First-principles data

r²SCAN, for the best-conducting or the mean polarisation run on Nd₇ThB₄₈ (space group Pm-3m) finished: energy of the lowest plasmon for the best-conducting or the mean polarisation = 1.99 eV
optB86b-vdW run on Rb₄O (space group Pbam) finished: formation energy = -0.66 eV/atom
r²SCAN run on IrBe₂ (space group I4/mmm) finished: density = 11.58 g/cm³, cohesive energy = 5.47 eV/atom, states at Fermi level = 0.187 per eV per atom
r²SCAN run on dolomite CaMg(CO₃)₂ (space group R-3) finished: density = 2.88 g/cm³, energy above competing phases = -6 meV/atom, cohesive energy = 5.93 eV/atom [measured: density = 2.9 g/cm³ (dolomite, specific gravity)]
r²SCAN run on BaCuScS₃ (space group Cmcm), (011) face finished: surface energy = 0.57 J/m2
r²SCAN run on Sc3Al17N17 (space group P3m1) finished: formation energy = -1.53 eV/atom
r²SCAN run on Zn2CoMn9N12 (space group Fmmm), (001) surface finished: surface energy = 0.99 J/m2
the Boltzmann equation for a metal (r²SCAN, scaled by Ziman's formula, with PBEsol's spin-orbit correction) run on LuScSb2 (space group R-3m), spin-orbit: if heavy finished: phonon-limited resistivity at 77 K by Ziman's formula in r2SCAN, with any correction for spin-orbit coupling = 3.14 μΩ cm
PBEsol run on AgIn₃ (space group Pm-3m), (111) face finished: surface energy = 0.43 J/m2
r²SCAN+U run on cubic quadruple perovskite CdMn₇O₁₂ finished: magnetic moment = 1.35 μB/atom
ensemble Monte Carlo (on r²SCAN's valleys corrected by HSE06) run on AgBe₂AlTe₄ (space group I-4), bands: hse06, direction: fastest, kelvin: 300, field: 100, length: 50 finished: maximum drift velocity of electrons = 0.92 10⁷ cm/s, field at which electrons reach 90% of their maximum velocity = 35 kV/cm, fall of the electrons' velocity between the field of its maximum and twice that field = 9 %, drift velocity of electrons at 100 kV/cm = 0.87 10⁷ cm/s, mean energy of electrons at 100 kV/cm = 0.155 eV, mean velocity of electrons over their first 50 nm at 100 kV/cm = 0.99 10⁷ cm/s
PBEsol run on MoRe₃O₈ (space group P2) finished: logarithmic mean energy of the phonons that couple = 40.9 meV, product of λ and the phonons' mean square energy = 630 meV²
r²SCAN+rVV10 run on PbLaInTe₃ (space group Imm2) finished: bulk modulus = 37 GPa
Meep, on r²SCAN run on W₃C (space group R-3c) finished: wire-grid extinction ratio at 365 nm = 40.8 dB, wire-grid transmittance at 365 nm = 63 %
DD-r²SCANH with spin-orbit coupling run on KCd₆ScTe₈ (space group P-3m1) finished: excess of the least direct gap over the band gap by DD-r2SCANH = 0.15 eV
r²SCAN run on SnO₂ (space group Pbca) finished: shear modulus = 80 GPa, Young's modulus = 210 GPa [measured: SnO2 (P42/mnm): shear modulus = 101.8 GPa (single crystal, average of measured elastic constants), Young's modulus = 263 GPa (298 K)]